First-principles data

[DFT (r2SCAN)] Mn8Ga (I4/mmm) (remark: doubtful: a missing or small moment may come from starting with too little spin, or none): E_form = 0.4 eV atom⁻¹
[r2SCAN+SOC] Sn₂La₂ZnMg (No. 71): E_form = -0.6 eV atom⁻¹
[SOGGA] ScP (No. 187): E_form = -1.2 eV atom⁻¹ [expt.: ScP (Fm-3m): formation enthalpy -343 kJ/mol (298 K, Knudsen effusion at 1767-2209 K)]
[DFT (PBEsol)] Gd₄GeAsSe₂ (No. 10): E_form = -1.6 eV atom⁻¹
[r2SCAN+D3(BJ)] Al₃In₂As₃Sb₂ (No. 44) (remark: doubtful: it includes the strain energy of another functional's geometry): E_form = -0.3 eV atom⁻¹
[hybrid DFT (HSE06)] CsRb3P2Cl10 (Pmm2): E_form = -1.4 eV atom⁻¹
[WC] Al₂ZnTa (No. 119): E_form = -0.2 eV atom⁻¹
[hybrid DFT (HSE06)] BaSr5O6 (C2/m): E_form = -2.8 eV atom⁻¹
[DFT (PBEsol)] TiSTe (P2/m) (remark: doubtful: it includes the strain energy of another functional's geometry): E_form = -1.0 eV atom⁻¹
[hybrid DFT (HSE06)] ZrPb₂O₄ (No. 139): E_form = -2.0 eV atom⁻¹
[DFT (LDA)] ScCoGeC (Pmc21) (remark: doubtful: it includes the strain energy of another functional's geometry): E_form = -0.1 eV atom⁻¹
[SCAN] Al₃Ru₃NbTi (No. 25) (remark: doubtful: it includes the strain energy of another functional's geometry): E_form = -0.5 eV atom⁻¹
[hybrid DFT (HSE06)] C₅FeSe₅ (No. 15) (remark: doubtful: it includes the strain energy of another functional's geometry): E_form = 1.1 eV atom⁻¹
[DFT (PBEsol)] InAg₂AsS₄ (No. 40): E_form = -0.2 eV atom⁻¹
[DFT (r2SCAN)] RuKO₃ (No. 11): E_form = -1.4 eV atom⁻¹
[r2SCAN+D3(BJ)-ATM] Ti5Al4 (P63/mcm): E_form = -0.4 eV atom⁻¹